Q: What does r2SCAN meta-GGA give for BaSiO3 (P212121)?
A: The lattice constant a is 4.587 Å, the lattice constant b is 5.617 Å, the lattice constant c is 12.48 Å, the density is 4.410 g/cm³, the mean distance to the nearest neighbour is 1.820 Å and the shortest distance from Si to its first shell of neighbours is 1.602 Å.
Experiment gives it a = 4.585, b = 5.619, c = 12.45 Å (powder XRD, on the paper's own axes) and a density of 4.399 g/cm³ (orthorhombic, 298 K).

Task: estimate the HSE06 hybrid DFT result for orthorhombic GaAl$_{3}$P$_{4}$ (Amm2).
Answer: lattice constant a 3.867 Å, lattice constant b 7.733 Å, lattice constant c 10.94 Å, density 2.788 g/cm³ and mean distance to the nearest neighbour 2.367 Å

Task: estimate the r2SCAN meta-GGA result for orthorhombic ZrTi$_{5}$S$_{8}$ (Cmmm) (uniaxial strain ε = +1.5% along [001]).
Answer: lattice constant a 6.950 Å, lattice constant b 9.738 Å, lattice constant c 7.142 Å, density 4.034 g/cm³, mean distance to the nearest neighbour 2.460 Å and shortest distance from Ti to its first shell of neighbours 2.435 Å

Task: estimate the DFT (PBEsol) result for rhombohedral NaZn$_{4}$As$_{3}$ (R$\bar{3}$m).
Answer: lattice constant a 4.120 Å, lattice constant c 32.54 Å, density 5.303 g/cm³ and mean distance to the nearest neighbour 2.539 Å
Experiment gives NaZn4As3 (R-3m) a = 4.169, c = 32.86 Å (200 K, diffraction).

Q: What does HSE06 hybrid DFT give for ilmenite zinc metastannate (uniaxial strain ε = -3% along [0001])?
A: The lattice constant a is 5.336 Å, the lattice constant c is 13.71 Å, the density is 6.838 g/cm³, the mean distance to the nearest neighbour is 2.031 Å, the shortest distance from O to its first shell of neighbours is 2.031 Å and the longest distance from O to its first shell of neighbours is 2.288 Å.
Experiment gives unstrained ZnSnO3 (R-3) a = 5.284, c = 14.091 Å (powder, X-ray diffraction).

Q: What does DFT (PBEsol) give for orthorhombic YCrFeCoC (Pmmm) (biaxial ε$_{∥}$ = -1.5%, (001) plane)?
A: The lattice constant a is 3.829 Å, the lattice constant b is 3.834 Å, the lattice constant c is 4.002 Å, the density is 7.567 g/cm³, the mean distance to the nearest neighbour is 2.091 Å and the shortest distance from C to its first shell of neighbours is 1.915 Å.

Q: What does HSE06 hybrid DFT give for rhombohedral HgZn$_{4}$S$_{2}$Se$_{3}$ (R3m) (biaxial ε$_{∥}$ = -1.6%, (10$\bar{1}$0) plane)?
A: The lattice constant a is 4.046 Å, the lattice constant c is 48.57 Å, the density is 5.607 g/cm³, the mean distance to the nearest neighbour is 2.401 Å, the shortest distance from Zn to its first shell of neighbours is 2.322 Å and the longest distance from Zn to its first shell of neighbours is 2.463 Å.

Q: What does DFT (PBEsol) give for VMnFeGa (F-43m)?
A: The lattice constant a is 5.685 Å, the density is 8.368 g/cm³ and the mean distance to the nearest neighbour is 2.462 Å.

Q: What does r2SCAN meta-GGA give for HfZrCu2Ga2 (P-6m2) (-1% uniaxial strain along [0001])?
A: The lattice constant a is 4.204 Å, the lattice constant c is 12.68 Å, the density is 9.179 g/cm³, the mean distance to the nearest neighbour is 2.574 Å, the shortest distance from Cu to its first shell of neighbours is 2.427 Å and the longest distance from Cu to its first shell of neighbours is 2.431 Å.

Q: What does DFT (PBEsol) give for trigonal MnIr$_{3}$Al$_{2}$ (P$\bar{3}$m1) (parallel spins)?
A: The lattice constant a is 4.233 Å, the lattice constant c is 5.189 Å, the density is 14.14 g/cm³ and the mean distance to the nearest neighbour is 2.582 Å.

Q: What does r2SCAN meta-GGA give for tetragonal Fe$_{4}$CoNi$_{15}$ (P4/mmm) (P = 6 GPa)?
A: The lattice constant a is 3.473 Å, the lattice constant c is 17.45 Å, the density is 9.173 g/cm³, the mean distance to the nearest neighbour is 2.456 Å, the shortest distance from Ni to its first shell of neighbours is 2.456 Å and the longest distance from Ni to its first shell of neighbours is 2.465 Å.

Task: estimate the HSE06 hybrid DFT result for thortveitite-type zinc pyrovanadate (biaxial ε$_{∥}$ = -4.5%, (001) plane).
Answer: lattice constant a 6.618 Å, lattice constant b 8.032 Å, lattice constant c 5.098 Å, density 4.363 g/cm³, mean distance to the nearest neighbour 1.748 Å and shortest distance from Zn to its first shell of neighbours 1.987 Å

Task: estimate the HSE06+D3 result for monoclinic C$_{3}$BrN (P2$_{1}$/m) (P = 8 GPa).
Answer: lattice constant a 4.685 Å, lattice constant b 5.363 Å, lattice constant c 5.678 Å, density 3.092 g/cm³, mean distance to the nearest neighbour 1.295 Å and shortest distance from C to its first shell of neighbours 1.157 Å

Task: estimate the HSE06+D3 result for C13H16Ru (P212121) (at 2 GPa).
Answer: lattice constant a 7.446 Å, lattice constant b 10.57 Å, lattice constant c 11.70 Å, density 1.972 g/cm³, mean distance to the nearest neighbour 1.130 Å and shortest distance from C to its first shell of neighbours 1.077 Å
In the lab, C13H16Ru (P212121) shows a = 7.83, b = 11.043, c = 12.354 Å (150 K, diffraction, on the paper's own axes).

Q: What does HSE06 hybrid DFT give for copper zinc germanium sulfide (Ama2, orthorhombic)?
A: The lattice constant a is 7.577 Å, the lattice constant b is 7.561 Å, the lattice constant c is 10.54 Å, the density is 4.325 g/cm³, the mean distance to the nearest neighbour is 2.260 Å and the shortest distance from Ge to its first shell of neighbours is 2.193 Å.
As measured, Cu2ZnGeS4 (orthorhombic, Pmn21) has a density of 4.35 g/cm³.

Task: estimate the r²SCAN+D3(BJ) result for trigonal Zr$_{4}$S$_{2}$Se$_{5}$Te (P3m1) (biaxial ε$_{∥}$ = -1.5%, (0001) plane).
Answer: lattice constant a 3.719 Å, lattice constant c 24.90 Å, density 5.299 g/cm³, mean distance to the nearest neighbour 2.653 Å, shortest distance from Te to its first shell of neighbours 2.893 Å and longest distance from Te to its first shell of neighbours 2.893 Å